formula; symmetry; lab value; method; remark; result
monoclinic CdMg2S2Se; Cm; -; PET-OMAD-S (machine-learned potential); -; "isotropic shear modulus μ (Hill approximation) 15.95 GPa; Young's modulus E in the Hill approximation 43.50 GPa; isotropic Poisson ratio (VRH) 0.364; speed of sound (longitudinal, polycrystalline) 4.644 km s⁻¹; transverse wave speed cT in a polycrystalline solid 2.150 km s⁻¹; θD^el 248.6 K"
trigonal NiPt7Sn8; P-3m1; -; PET-OMat-S (machine-learned potential); -; "isotropic shear modulus μ (Hill approximation) 39.31 GPa; Young's modulus E in the Hill approximation 106.2 GPa; highest phonon frequency at q = 0 for the cell used in the calculation 203.4 1/cm; alloy formation enthalpy from the P63/mmc parent compounds PtSn and NiSn 0.407 meV/atom; isotropic Poisson ratio (VRH) 0.351; speed of sound (longitudinal, polycrystalline) 3.768 km s⁻¹"
rhombohedral Bi2S2Se; R-3m; -; MACE-MPA-0+D3(BJ) (machine-learned potential); -; "isotropic shear modulus μ (Hill approximation) 15.16 GPa; Young's modulus E in the Hill approximation 38.55 GPa; C11 68.57 GPa; C12 26.58 GPa; C13 17.72 GPa; C33 26.32 GPa"
orthorhombic SrMg2O3; Immm; -; SevenNet-l3i5 (machine-learned potential); -; "isotropic shear modulus μ (Hill approximation) 65.38 GPa; Young's modulus E in the Hill approximation 163.1 GPa; isotropic Poisson ratio (VRH) 0.247; speed of sound (longitudinal, polycrystalline) 6.937 km s⁻¹; transverse wave speed cT in a polycrystalline solid 4.019 km s⁻¹; θD^el 570.8 K"
tetragonal Zr2ZnIn; P4/mmm; -; PET-MAD-S 1.6 (machine-learned potential); -; "isotropic shear modulus μ (Hill approximation) 29.50 GPa; Young's modulus E in the Hill approximation 79.88 GPa; C11 120.5 GPa; C12 67.32 GPa; C13 85.04 GPa; C33 104.2 GPa"
orthorhombic Ca2IrO4; Cmmm; -; SevenNet-0 (machine-learned potential); -; "isotropic shear modulus μ (Hill approximation) 40.62 GPa; Young's modulus E in the Hill approximation 106.3 GPa; isotropic Poisson ratio (VRH) 0.309; speed of sound (longitudinal, polycrystalline) 5.191 km s⁻¹; transverse wave speed cT in a polycrystalline solid 2.731 km s⁻¹; θD^el 371.6 K"
rhombohedral FePt2Au; R-3m; -; PET-OMat-S (machine-learned potential); -; "isotropic shear modulus μ (Hill approximation) 48.72 GPa; Young's modulus E in the Hill approximation 133.8 GPa; C11 278.6 GPa; C12 144.3 GPa; C13 123.8 GPa; C33 251.5 GPa"
RbNaMgO2; C2/c; -; SevenNet-l3i5 (machine-learned potential); -; "isotropic shear modulus μ (Hill approximation) 18.50 GPa; Young's modulus E in the Hill approximation 49.14 GPa; isotropic Poisson ratio (VRH) 0.328; speed of sound (longitudinal, polycrystalline) 4.676 km s⁻¹; transverse wave speed cT in a polycrystalline solid 2.366 km s⁻¹; θD^el 309.8 K"
orthorhombic MgNb2S4; Pnnm; -; MACE-MPA-0 (machine-learned potential); -; "isotropic shear modulus μ (Hill approximation) 56.23 GPa; Young's modulus E in the Hill approximation 139.4 GPa; isotropic Poisson ratio (VRH) 0.239; speed of sound (longitudinal, polycrystalline) 6.073 km s⁻¹; transverse wave speed cT in a polycrystalline solid 3.555 km s⁻¹; θD^el 447.5 K"
tetragonal MgCuP; P4/nmm; -; PET-OMat-S (machine-learned potential); -; "isotropic shear modulus μ (Hill approximation) 45.52 GPa; Young's modulus E in the Hill approximation 117.3 GPa; C11 177.4 GPa; C12 26.77 GPa; C13 66.73 GPa; C33 160.0 GPa"
NiSn6Bi; C2/m; -; SevenNet-l3i5 (machine-learned potential); -; "isotropic shear modulus μ (Hill approximation) 5.87 GPa; Young's modulus E in the Hill approximation 16.72 GPa; isotropic Poisson ratio (VRH) 0.425; speed of sound (longitudinal, polycrystalline) 2.551 km s⁻¹; transverse wave speed cT in a polycrystalline solid 0.921 km s⁻¹; θD^el 100.9 K"
monoclinic Bi2Sb2S3Te3; P2/m; -; rVV10; -; "isotropic shear modulus μ (Hill approximation) 17.92 GPa; Young's modulus E in the Hill approximation 45.59 GPa; isotropic Poisson ratio (VRH) 0.272"
CsRbAu2; Amm2; -; PBEsol; -; "isotropic shear modulus μ (Hill approximation) 7.25 GPa; Young's modulus E in the Hill approximation 18.88 GPa; isotropic Poisson ratio (VRH) 0.302; speed of sound (longitudinal, polycrystalline) 1.911 km s⁻¹; transverse wave speed cT in a polycrystalline solid 1.019 km s⁻¹; θD^el 102.3 K"
tetragonal TiTaSn; I4/mmm; -; PET-OMAD-S (machine-learned potential); -; "isotropic shear modulus μ (Hill approximation) 32.26 GPa; Young's modulus E in the Hill approximation 88.79 GPa; C11 139.1 GPa; C12 131.1 GPa; C13 71.34 GPa; C33 258.1 GPa"
tetragonal SrCaS2; I41/amd; -; MACE-MPA-0 (machine-learned potential); -; "isotropic shear modulus μ (Hill approximation) 35.96 GPa; Young's modulus E in the Hill approximation 88.32 GPa; C11 114.8 GPa; C12 22.41 GPa; C13 22.59 GPa; C33 122.2 GPa"
hexagonal Sc4ZnN3; P63/mmc; -; MACE-MPA-0 (machine-learned potential); -; "isotropic shear modulus μ (Hill approximation) 85.44 GPa; Young's modulus E in the Hill approximation 204.1 GPa; C11 275.0 GPa; C12 63.44 GPa; C13 41.41 GPa; C33 182.4 GPa"
tetragonal Hg5S2Se2Te; I-4m2; -; Stillinger-Weber (force field); -; "isotropic shear modulus μ (Hill approximation) 18.29 GPa; Young's modulus E in the Hill approximation 49.31 GPa; C11 76.93 GPa; C12 37.38 GPa; C13 46.04 GPa; C33 74.34 GPa"
monoclinic BaCuBiTe3; P21/m; -; PBEsol; -; "isotropic shear modulus μ (Hill approximation) 18.47 GPa; Young's modulus E in the Hill approximation 46.71 GPa; isotropic Poisson ratio (VRH) 0.264; speed of sound (longitudinal, polycrystalline) 2.921 km s⁻¹; transverse wave speed cT in a polycrystalline solid 1.653 km s⁻¹"
monoclinic BaAu4As2; C2/m; -; MACE-MPA-0 (machine-learned potential); -; "isotropic shear modulus μ (Hill approximation) 7.83 GPa; Young's modulus E in the Hill approximation 22.14 GPa; isotropic Poisson ratio (VRH) 0.413; speed of sound (longitudinal, polycrystalline) 2.306 km s⁻¹; transverse wave speed cT in a polycrystalline solid 0.887 km s⁻¹; θD^el 101.6 K"
tetragonal Sc2GeSe; P4/mmm; -; SevenNet-0 (machine-learned potential); -; "isotropic shear modulus μ (Hill approximation) 20.87 GPa; Young's modulus E in the Hill approximation 57.56 GPa; C11 110.3 GPa; C12 104.5 GPa; C13 24.38 GPa; C33 184.8 GPa"
Sr2Pd; I4/mcm; -; PET-MAD-S 1.6 (machine-learned potential); -; "isotropic shear modulus μ (Hill approximation) 12.26 GPa; Young's modulus E in the Hill approximation 32.27 GPa; C11 61.58 GPa; C12 18.60 GPa; C13 13.51 GPa; C33 50.27 GPa"
cubic C (carbon); Fd-3m; shear modulus 532.6 GPa (diamond, single crystal, GHz-ultrasonic interferometry), Young's modulus 1000 GPa (diamond, 298 K), C11 1076 GPa (diamond, 300 K), C12 125 GPa (diamond, 300 K), C44 577.6 GPa (diamond, single crystal, isotopically enriched, 99.2% 13C, Brillouin scattering), Poisson's ratio 0.07 (diamond, 298 K); PET-OMAD-S (machine-learned potential); -; "isotropic shear modulus μ (Hill approximation) 471.1 GPa; Young's modulus E in the Hill approximation 1031 GPa; C11 960.4 GPa; C12 155.8 GPa; C44 523.4 GPa; isotropic Poisson ratio (VRH) 0.095"
tetragonal MnFe2Ge; I4/mmm; -; PET-OMat-S (machine-learned potential); -; "isotropic shear modulus μ (Hill approximation) 101.0 GPa; Young's modulus E in the Hill approximation 265.4 GPa; isotropic Poisson ratio (VRH) 0.314; speed of sound (longitudinal, polycrystalline) 6.549 km s⁻¹; transverse wave speed cT in a polycrystalline solid 3.413 km s⁻¹; θD^el 504.4 K"
tetragonal HfZrPt2GaBi; I-4; -; PET-OMAD-S (machine-learned potential); -; "isotropic shear modulus μ (Hill approximation) 59.38 GPa; Young's modulus E in the Hill approximation 155.7 GPa; highest phonon frequency at q = 0 for the cell used in the calculation 225.0 1/cm; alloy formation enthalpy from the I-42d parent compounds Zr2Pt2GaBi and Hf2Pt2GaBi -0.365 meV/atom; isotropic Poisson ratio (VRH) 0.311; speed of sound (longitudinal, polycrystalline) 4.161 km s⁻¹"
rhombohedral CuGaSn2O6; R3; -; MACE-MPA-0 (machine-learned potential); -; "isotropic shear modulus μ (Hill approximation) 50.71 GPa; Young's modulus E in the Hill approximation 136.7 GPa; C11 266.3 GPa; C12 143.0 GPa; C13 91.66 GPa; C33 197.6 GPa"
Cu3Sc2InO6; C2/m; -; PBEsol; -; "isotropic shear modulus μ (Hill approximation) 40.76 GPa; Young's modulus E in the Hill approximation 111.6 GPa; highest phonon frequency at q = 0 for the cell used in the calculation 679.0 1/cm; alloy formation enthalpy from the R-3m parent compounds CuInO2 and CuScO2 22.90 meV/atom; isotropic Poisson ratio (VRH) 0.369; speed of sound (longitudinal, polycrystalline) 6.114 km s⁻¹"
CsK2AsO4; I-42m; -; PBEsol; -; "isotropic shear modulus μ (Hill approximation) 10.02 GPa; Young's modulus E in the Hill approximation 27.39 GPa; C11 70.58 GPa; C12 17.62 GPa; C13 26.80 GPa"
rhombohedral In3Ga2N5; R3m; -; GFN1-xTB (tight binding); -; "isotropic shear modulus μ (Hill approximation) 36.40 GPa; Young's modulus E in the Hill approximation 95.44 GPa; C11 133.9 GPa; C12 58.42 GPa; C13 55.79 GPa; C33 150.6 GPa"
rhombohedral MnCo4Te6; R-3; -; r²SCAN; "not the ground state; doubtful"; "isotropic shear modulus μ (Hill approximation) 32.35 GPa; Young's modulus E in the Hill approximation 84.89 GPa; C11 123.2 GPa; C12 41.04 GPa; C13 63.46 GPa; C33 95.07 GPa"
CsRbV2N4; F-43m; -; r²SCAN; -; "isotropic shear modulus μ (Hill approximation) 45.32 GPa; Young's modulus E in the Hill approximation 120.2 GPa; C11 155.8 GPa; C12 95.61 GPa; C44 59.66 GPa; isotropic Poisson ratio (VRH) 0.327"
cubic CoAl12; Im-3; -; EAM (force field); -; "isotropic shear modulus μ (Hill approximation) 22.06 GPa; Young's modulus E in the Hill approximation 59.55 GPa; C11 93.79 GPa; C12 52.28 GPa; C44 22.97 GPa; isotropic Poisson ratio (VRH) 0.350"
Zr3Co2Cu3; P-62m; -; EAM (force field); doubtful: it relaxed to a cell whose proportions differ from the given one's by over 8%; "isotropic shear modulus μ (Hill approximation) 43.18 GPa; Young's modulus E in the Hill approximation 117.2 GPa; C11 177.5 GPa; C12 92.92 GPa; C13 133.6 GPa; C33 165.9 GPa"